First-principles data

TiO2(B) in C2/m
functional: DFT-r2SCAN
remark: without LO-TO splitting
highest zone-center phonon frequency: 851 cm-1
measured: TiO2 (C2/m): highest zone-centre phonon = 857 cm⁻¹ (nanostructure, Raman spectroscopy)

MgSc₂HfO₆ in No. 146
functional: MACE-MPA-0 (machine-learned potential)
shear modulus (Hill average): 78.30 GPa
Young's modulus (Hill average): 200.8 GPa
elastic constant C11: 280.5 GPa
elastic constant C12: 123.9 GPa
elastic constant C13: 90.08 GPa
elastic constant C33: 227.4 GPa

Ti₂VCN₂ in No. 139
functional: SCAN
density of states within about 0.2 eV of the Fermi level: 0.387 states/eV per atom

ReB₂ in No. 166, biaxially strained by -1.6% in the (10-10) plane
functional: DFT-r2SCAN
lattice constant a: 2.976 Å
lattice constant c: 20.65 Å
density: 13.25 g/cm³
mean distance to the nearest neighbour: 1.898 Å
shortest distance from Re to its first shell of neighbours: 2.146 Å
longest distance from Re to its first shell of neighbours: 2.465 Å
measured: unstrained ReB2 (P63/mmc): density = 12.669 g/cm³ (X-ray)

ordered CuIn₀.₅Ga₀.₅S₂ in No. 82
functional: DFT-r2SCAN
remark: doubtful: two programs disagree under PBEsol
mean distance from Ga to its 4 nearest neighbours: 2.302 Å

AgNi₂VS₄ in No. 111
functional: MACE-MPA-0 (machine-learned potential)
volume: 21.0 Å³/atom

Na₂HfCl₄Br₂ in No. 87
functional: optB88-vdW
mean electron effective mass: 2.43 m_e

FeIn in No. 221
functional: DFT (LDA)
formation energy: 0.25 eV/atom

Ta2Ru in I4/mmm
functional: DFT-PBEsol
resistivity from phonons at 300 K (in the basal plane): 46.63 μΩ cm
resistivity from phonons at 300 K (along c): 66.08 μΩ cm
electron-phonon coupling constant λ: 1.748
electrons' mean free path at 300 K: 2.733 nm

TaZrCrRu in No. 99
functional: MACE-MPA-0 (machine-learned potential)
volume: 16.2 Å³/atom

ordered Mg₀.₅Hg₀.₅S in No. 156
functional: r2SCAN+D3(BJ)
computed band gap: 0.97 eV

Zr3MoPt2Si3 in Amm2
functional: DFT-PBEsol
lowest optical phonon at the zone centre (negative if imaginary): 87.99 cm⁻¹

AgPdGa in No. 187
functional: WC
volume: 15.5 Å³/atom

Li2AlGaI8 in C2
functional: DFT-r2SCAN
remark: doubtful
hole mass (harmonic mean over directions): 1.434 m_e

TiBiS₂ in No. 187
functional: DFT (LDA)
net magnetic moment: 0.00 μB/atom

chalcopyrite ZnSiP₂, biaxially strained by +1.5% in the (001) plane
functional: DFT-PBEsol
volume: 19.0 Å³/atom